Calculated properties

DFT-PBEsol predicts that CsRbMg2P2 (#99) has a Debye temperature derived from elastic moduli of 253.8 K.
rVV10 predicts that Mo3TeS2Se3 (Cm) has a harmonic average of the effective mass of holes over crystal directions of 1.025 m_0, an arithmetic mean of the Voigt and Reuss shear moduli of 25.31 GPa, an E_Hill of 64.80 GPa, a highest phonon frequency at q = 0 for the cell used in the calculation of 390.8 cm-1, a formation energy referenced to the Cm phases of MoSSe and MoTeSe of 0.730 meV/atom and a Voigt-Reuss-Hill Poisson ratio ν_VRH of 0.280.
DFT (LDA) gives Ba3Y (#123) (remark: doubtful) a mean carrier speed at the Fermi energy of 2.489 10⁵ m/s.
DFT-r2SCAN predicts that AlGa3N4 (#121) (remark: without LO-TO splitting) has a top zone-centre optical mode of 714 cm-1.
DFT-HSE06 gives Hf4CoP (#97) a heat of formation of -0.56 eV per atom.
evGW@r²SCAN gives KTaAs2 (#122) a calculated E_gap of 1.17 eV.
DFT-PBEsol predicts that Sr3TaVO8 (#160) has a calculated E_gap of 3.79 eV.
TPSS predicts that yttrium dialuminide (YAl2) (#191) ((0001) plane strained biaxially by -2%) has a density of electronic states g(E) within roughly 0.2 eV on either side of the Fermi level of 0.401 states/eV per atom, a mean carrier speed at the Fermi energy of 6.040 10⁵ m/s and an average in-plane stress (σxx + σyy)/2 (tensile > 0) of -3.429 GPa.
vdW-DF-C09 predicts that TaPt2 (Cmcm) has a density of electronic states g(E) within roughly 0.2 eV on either side of the Fermi level of 0.401 states/eV per atom.
GW (G₀W₀@HSE06) predicts that trigonal selenium (shear strain of +2.25% between the [0001] and [1-100] directions) has a calculated minimum vertical band gap of 2.030 eV. In experiments on unstrained Se (P3221), the smallest direct gap is 1.95 eV (at an unstated temperature).
DFT-HSE06 gives YMn2Ga2C (#123) (uniaxial [100] strain of -1%) a net magnetic moment μ of 0.97 μB/atom.
PET-OMAD-S (machine-learned potential) gives M-yttrium tantalate a wavenumber of the lowest-lying optical phonon at the Brillouin zone centre (negative if imaginary) of 115.3 cm-1.
M06-HF gives InGa2AlP4 (#115) a calculated minimum vertical band gap of 5.973 eV.
PET-MAD-S 1.6 (machine-learned potential) gives CsCl-type RhZn a volume per atom of 13.3 Å^3/atom.
DFT-r2SCAN gives Al5PBi2Sb2 (#160) (remark: without LO-TO splitting) a top zone-centre optical mode of 419 cm-1.
DFT-HSE06 predicts that InGa6As5Sb2 (#44) has a calculated E_gap of 0.53 eV.
DFT-HSE06 predicts that Y4AlGa3O12 (P-1) has a volume per atom of 10.7 Å^3/atom.
WC gives MgSc2Zr (#123) a heat of formation of -0.05 eV per atom.
PBEsol+DMFT gives Mn3PtAs (#115) a largest lasting magnetic moment of any d shell in the paramagnetic regime of 3.647 μ_B and a highest instantaneous on-site magnetic moment of the d electrons of 3.788 μ_B.
DFT (LDA) predicts that AlPSiS (P3m1) has a volume per atom of 20.5 Å^3/atom.
PET-OMat-S (machine-learned potential) predicts that TaNb2Co6Cu3 (#71) has an isotropic aggregate VS of 2.338 km s⁻¹ and a Debye temperature derived from elastic moduli of 338.0 K.
GFN1-xTB (tight binding) gives hexagonal graphite (carbon) (uniaxial [1-100] strain of +1%) an E_strained − E_unstrained of 2.820 meV/atom and an applied uniaxial stress (σ > 0 for tension) of 10.53 GPa.
DFT-HSE06 predicts that Ga4PAs2Sb (#82) (uniaxial [110] strain of -2%) has a volume per atom of 23.4 Å^3/atom.
r²SCAN-L predicts that NbWSiC3 (#156) ((10-10) plane strained biaxially by -0.8%) has a volume per atom of 12.3 Å^3/atom.
optB88-vdW gives Sr2SbBr (#141) a heat of formation of -1.69 eV per atom.
DFT-PBEsol gives LiIrTe2 (#164) an elastic modulus C44 of 37.51 GPa, a Voigt-Reuss-Hill Poisson ratio ν_VRH of 0.223, a polycrystalline longitudinal sound velocity of 3.415 km s⁻¹, an isotropic aggregate VS of 2.039 km s⁻¹ and a Debye temperature derived from elastic moduli of 243.2 K.
DFT-r2SCAN gives BaSrGa4 (F-43m) a resistivity ρ at 300 K of 44.6 micro-ohm cm.
optPBE-vdW predicts that Na2YScS4 (#10) has a bulk modulus B0 of 51 GPa.
B1WC gives LiAgTe (#67) a calculated minimum vertical band gap of 3.205 eV.
r²SCAN+D3(BJ) gives AuC2N3 (Cmcm) (remark: doubtful) a heat of formation of 0.36 eV per atom.
PET-OMat-S (machine-learned potential) gives Ca2PdNiZn (#44) ((001) plane strained biaxially by +1.5%) (remark: without LO-TO splitting) a top zone-centre optical mode of 201 cm-1.
DFT (LDA) gives Mn2GaC (#194) (constrained to the Mo2GaC lattice) a net magnetic moment μ of 0.98 μB/atom.